Simulation summary

Pt (Fm-3m) by PBE → single-crystal elastic constant C44 72.19 GPa, Hill-averaged Poisson ratio 0.389, aggregate compressional wave velocity V_P 4.000 km s⁻¹, transverse elastic wave velocity in the polycrystal 1.705 km s⁻¹, Debye temperature (elastic) 229.8 K; vs observed: C44 76.5 GPa (fcc), Poisson's ratio 0.38 (fcc), longitudinal speed of sound 3.96 km/s (298 K), transverse speed of sound 1.67 km/s (298 K), Debye temperature 233 K (calorimetric, low temperature)
rutile tin(IV) oxide (P4_2/mnm, tetragonal), under biaxial strain of +1% in the (001) plane by GW (G₀W₀@PBE) → calculated band gap 2.35 eV; vs observed: unstrained SnO2 (rutile, P42/mnm): band gap 3.5 eV
HgCdSeTe (I-4m2) by PET-OMat-S (machine-learned potential) → bulk modulus 38 GPa
GeSi7 (Cm, monoclinic), pressure: 2 GPa by GFN1-xTB (tight binding) → calculated minimum direct band gap 0.697 eV
NaLiMg2F6 (Amm2), +1% biaxial strain in the (100) plane by PBEsol → average volume per atom 10.6 Å3/atom
HfZr2NbO8 (Pmm2, orthorhombic), -3% [100] uniaxial strain by PBE (remark: doubtful) → average DOS within approximately ±0.4 eV of the Fermi level 0.263 states/eV per atom
ScAlO3 (R3c), +1.6% biaxial strain in the (0001) plane by LDA → lattice constant a 5.106 Å, c lattice constant 12.85 Å, ρ 4.120 g/cm3, average distance from each atom to its closest neighbor 1.914 Å, shortest O–neighbor distance in the first coordination shell 1.878 Å, distance from O to its farthest first-shell neighbor 2.187 Å; vs observed: unstrained ScAlO3 (perovskite, Pnma): density 4.28 g/cm³
MnFeNi2 (P4/mmm, tetragonal) by PBEsol → E_form -0.04 eV atom⁻¹
perovskite-type LaRh3B, pressure: 4 GPa by PBEsol → average DOS within approximately ±0.2 eV of the Fermi level 0.681 states/eV per atom
NaCuClI (R3m, rhombohedral), pressure: 2 GPa by PBE (remark: without LO-TO splitting) → highest phonon wavenumber at q = 0 (without LO–TO splitting) 274 cm-1
Sr2NiReO6 (Fm-3m, cubic) by SevenNet-l3i5 (machine-learned potential) (remark: without LO-TO splitting) → highest phonon wavenumber at q = 0 (without LO–TO splitting) 808 cm-1
HfTeSe, two-dimensional structure by PBEsol → average distance from each atom to its closest neighbor 2.719 Å, height difference Δz between the highest and lowest atoms 3.337 Å, lattice constant a 3.794 Å, average nearest-neighbor distance at the 3-coordinate Te site 2.874 Å
Li4MnCo3O8 (R-3m, rhombohedral), under biaxial strain of -3% in the (0001) plane by optB88-vdW → magnetic moment 0.12 μB per atom
GeSSe (P3m1, trigonal) by LDA → bulk modulus 44 GPa
Ca2LaIrO6 (R-3) by MACE-MPA-0 (machine-learned potential) → average volume per atom 14.4 Å3/atom
Si3GeSn2 (Imm2), +3% uniaxial strain along [010], other dimensions held by PBEsol → average distance from each atom to its closest neighbor 2.490 Å, shortest Si–neighbor distance in the first coordination shell 2.416 Å, distance from Si to its farthest first-shell neighbor 2.601 Å
Ta4GaTe4Se4 (F-43m) by PBEsol → calculated band gap 0.00 eV
TaMoS4 (Cm, monoclinic), under biaxial strain of -1.5% in the (100) plane by PBE+D3(BJ) → distance from Mo to its farthest first-shell neighbor 2.412 Å, out-of-plane strain ε_⊥ for the (100) orientation 0.462 %
GaAlN2 (P3m1) by revPBE → average volume per atom 11.6 Å3/atom
CdZn4S4Te (R3m, rhombohedral), under biaxial strain of +2% in the (0001) plane by PBE → average volume per atom 23.8 Å3/atom
LiPO2 (P3m1, trigonal) by r2SCAN+D3(BJ) → hole eff. mass (directional harmonic avg.) 0.540 m_e
CaCu5-type LaNi5 (P6/mmm) by PBEsol → average DOS within approximately ±0.2 eV of the Fermi level 1.011 states/eV per atom, spin polarisation of the electronic states near the Fermi level -26.91 %, max. atomic spin moment m_s 0.316 μB
Ga3PAs2 (P3m1, trigonal), pressure: 6 GPa by HSE06@PBE → calculated band gap 1.45 eV
Hf4NbN5 (I4/mmm, tetragonal) by PET-OMat-S (machine-learned potential) → G_Hill 128.5 GPa, Hill-averaged Young's modulus 331.2 GPa, single-crystal elastic constant C11 436.3 GPa, single-crystal elastic constant C12 227.6 GPa, single-crystal elastic constant C13 132.7 GPa, single-crystal elastic constant C33 495.1 GPa
Mg3SeTe2 (P3m1, trigonal) by PET-OMAD-S+D3(BJ) (machine-learned potential) → single-crystal elastic constant C44 8.18 GPa, Hill-averaged Poisson ratio 0.392, aggregate compressional wave velocity V_P 3.729 km s⁻¹, transverse elastic wave velocity in the polycrystal 1.574 km s⁻¹, Debye temperature (elastic) 171.2 K
CdSnO2 (P4/nmm, tetragonal), pressure: 3 GPa by r2SCAN → (V − V_0)/V_0 -4.861 %
Pb2ZrTiO6 (P4/mmm) by PBE → ρ 7.977 g/cm3, average distance from each atom to its closest neighbor 2.173 Å, lattice constant a 5.743 Å, c lattice constant 4.099 Å
Cu2RhCoAl4 (P4/mmm, tetragonal) by LDA → max. atomic spin moment m_s 0.000 μB
Si3GeN4SeO (P1, triclinic) by mBJ → calculated minimum direct band gap 4.612 eV
MnP-type NiSi (Pnma), +3% biaxial strain in the (001) plane by PBE → min. optical phonon freq. at Γ (imag. as negative) 142.9 cm-1
2H-carborundum (P6_3mc, hexagonal), starting from the wurtzite structure by GW (G₀W₀@PBE) → calculated band gap 3.17 eV; vs observed: band gap 3.2 eV (2H)
rhombohedral potassium metaniobate (R3m, rhombohedral), under biaxial strain of +1% in the (0001) plane by HSE06 → calculated band gap 4.03 eV